Simulation summary

Compound; Symmetry; Case; Functional; Volume per atom [Å^3/atom]; measured
In₂CuPSe₂; I4̄m2; -; DFT (r2SCAN); 25; -
Sr2PbO4-type dicadmium stannate; -; -; SevenNet-0 (machine-learned potential); 13; volume = 12.51 Å³/atom (diffraction)
Sn₂In₂Ca; P3̄m1; -; DFT (r2SCAN); 30; -
ordered PtS₁.₅Te₀.₅; P3m1; (0001) in-plane biaxial strain of -1.5%; rVV10; 21; -